Calculated properties

Co3Pd (space group Imm2), spins ferromagnetic | DFT (PBEsol) | lattice constant a 2.568 Å | lattice constant b 8.193 Å | lattice constant c 4.393 Å | density 10.18 g/cm³ | mean distance to the nearest neighbour 2.481 Å
Mo2WNbS8 (space group Cm), under 6 GPa pressure | PBE+D3(BJ) | volume 16 Å³/atom
chalcopyrite silver gallium selenide (space group I-42d), ε = +1.6% along [100], all other strain components zero | DFT (PBEsol) | energy relative to the unstrained cell 1.375 meV/atom | uniaxial stress, positive in tension 1.253 GPa
NbP (niobium phosphide) (space group I41md), uniaxial [110] strain of -2% | WC | energy relative to the unstrained cell 7.600 meV/atom | uniaxial stress, positive in tension -7.986 GPa
Ru2Ta4C3N3 (space group P-62m), (10-10) biaxial strain, ε = +3% | DFT (PBEsol) | lattice constant c 5.849 Å | density 12.68 g/cm³ | mean distance to the nearest neighbour 2.190 Å | shortest distance from N to its first shell of neighbours 2.174 Å | longest distance from N to its first shell of neighbours 2.458 Å | strain normal to the (10-10) plane -1.835 %
TiMgS3 (space group Cm) | DFT (r2SCAN) (remark: doubtful: the gap is so narrow that the bands may be inverted) | hole mass (harmonic mean over directions) 1.094 m_e
Ag2BaS2 (space group P-3m1), (10-10) biaxial strain, ε = -1.5% | DFT (PBEsol) | volume 23 Å³/atom [lab value: unstrained Ag2BaS2 (P-3m1): volume 23.97 Å³/atom (diffraction)]
HfZrO4 (HZO) (space group Pc), (001) biaxial strain, ε = -0.5% | GLLB-SC | computed band gap 7.1 eV
TiVCN (space group P4/mmm), uniaxial [001] strain of +1% | DFT (LDA) | density of states within about 0.2 eV of the Fermi level 0.519 states/eV per atom | mean Fermi velocity 5.023 10⁵ m/s | uniaxial stress, positive in tension 6.396 GPa
Ga2SeS (space group P63mc) | PBE+D3(BJ) | formation energy -0.6 eV/atom
Al3BP4 (space group Cm) | DFT (PBE) | volume 18 Å³/atom
Ti2GeSi3 (space group C2), (001) biaxial strain, ε = -1.5% | DFT (PBEsol) | density of states within about 0.2 eV of the Fermi level 0.369 states/eV per atom | energy relative to the unstrained cell 7.618 meV/atom | mean in-plane stress, positive in tension -5.362 GPa